Computed values

Crystal	Space group	Case	observed	Method	Remark	Calculated VBM–CBM gap [eV]
La6Ag2SiGeS14	P3	-	-	HSE06@PBE	-	3.1
WMoSe4	Pmma	-	Mo0.5W0.5Se2 (monolayer, P63/mmc): optical gap = 1.65 eV (monolayer, 12 K, photoluminescence)	GFN1-xTB (tight binding)	doubtful: it relaxed to a cell whose proportions differ from the given one's by over 8%	1.2
Mo$_2$S$_3$Se	C2/m, no. 12	isolated sheet, number of layers: 1	Mo2S3Se (alloy, P63/mmc): optical gap = 1.79 eV (1 layer, photoluminescence)	GLLB-SC	-	2.3
copper sulfide (CuS)	Cmcm, no. 63	(0 0 1) surface, film 21.1 angstroms in thickness	-	PBEsol	-	0.0
In-Ga compound In$_2$Ga	Fmmm, no. 69	-	-	PW91	-	0.0
C$_2$NZr$_3$	P6$_3$22, no. 182	(10$\bar{1}$0) surface, film 4.9 angstroms in thickness	-	PBEsol	-	0.0
sinoite (N$_2$OSi$_2$)	-	-	-	r2SCAN+rVV10	-	5.6
SnSb2Te4	R-3m	sheet, 2 layers	-	HSEsol	-	0.5
GeSi$_2$	P3m1, no. 156	-	-	HSE03	-	1.0
cadmium zinc tungsten oxide (CdZnW$_2$O$_8$)	P2, no. 3	-	-	PBE0@PBE	-	5.4
Sb2SeTe2	R3m	sheet, 1 layer	bulk Sb2SeTe2 (alloy, R-3m): band gap = 0.42 eV (98 K, FTIR)	LDA	-	0.8
AsGa$_5$P$_4$	I$\bar{4}$, no. 82	-	AsGa5P4 (alloy, F-43m): band gap = 2.2 eV (300 K)	HSE06@PBE	-	2.1
indium gallium selenide (InGaSe$_2$)	P6$_3$mc, no. 186	isolated sheet, 2-layer	-	HSE06@PBE	-	1.7
magnesium oxide (MgO)	-	(1 1 0) surface, film 11.9 angstroms in thickness	bulk MgO (magnesia, Fm-3m): band gap = 7.8 eV	PBE+D3	-	2.2
Mo-Ru-Co compound Mo$_3$Ru$_3$Co	R3m, no. 160	-	-	LDA	-	0.0
hafnium zirconium sulfide (Hf$_3$Zr$_2$S$_{10}$)	C2/m, no. 12	isolated sheet, number of layers: 1	-	r2SCAN+D3(BJ)	-	1.5